First-principles data

Task: estimate the HSE06 hybrid DFT result for In2NAs in P3m1.
Answer: calculated Eg 0.00 eV

Task: estimate the HSE06 hybrid DFT result for GaIn5As3Sb3 in Pmm2 (+1.5% biaxial strain in the (100) plane).
Answer: calculated Eg 0.00 eV

Q: What does HSE06 hybrid DFT give for PdPtRhNb in P4mm?
A: The calculated Eg is 0.00 eV.

Q: What does HSE06 hybrid DFT give for IrSc2Mg in P4/mmm?
A: The calculated Eg is 0.00 eV.

Task: estimate the vdW-DF-cx result for Y2Ru3RhB4C2 in C222.
Answer: calculated Eg 0.00 eV

Task: estimate the GW (G₀W₀@HSE06) result for CuAu-ordered InCuS2 (-0.8% biaxial strain in the (001) plane).
Answer: calculated Eg 1.03 eV
As measured, unstrained InCuS2 (tetragonal, I-42d) has a band gap of 1.5 eV (direct).

Q: What does HSE06 hybrid DFT give for PdPt3Ge4 in Pm (on the lattice of Pt3NiGe4)?
A: The calculated Eg is 0.00 eV.

Q: What does HSE06+D3 give for C6H4BrNO3 in P21/c (at 1 GPa)?
A: The calculated Eg is 2.31 eV.

Q: What does HSE06 hybrid DFT give for CrAg2Se2F in Pmmn (spins alternating (010) planes)?
A: The calculated Eg is 0.59 eV.

Task: estimate the GGA-PBEsol result for Ta2SnO6 in C2/c (-3% biaxial strain in the (010) plane).
Answer: calculated Eg 1.98 eV

Task: estimate the GGA-PBEsol result for Sc5AgAu4 in P4/mmm.
Answer: calculated Eg 0.00 eV

Q: What does rev-vdW-DF2 give for CsAs4N3O6 in P6/mmm?
A: The calculated Eg is 2.56 eV.

Task: estimate the HSE06 hybrid DFT result for V2Mg3O8 in Cmce.
Answer: calculated Eg 4.90 eV
In the lab, it shows an optical gap of 3.85 eV (fundamental absorption boundary, optical absorption).

Task: estimate the HSE06 hybrid DFT result for NbCu3Se3Te in R3m.
Answer: calculated Eg 2.02 eV

Q: What does vdW-DF2 give for Nb2SrO6 in P-31m?
A: The calculated Eg is 3.72 eV.
Measurements on Nb2SrO6 (P21/c) find a band gap of 4.18 eV (powder, UV-vis diffuse reflectance absorption edge).

Task: estimate the B1WC result for AlGaMgSe2TeS in P1 (P1 order with 50% unlike pairs).
Answer: calculated Eg 2.55 eV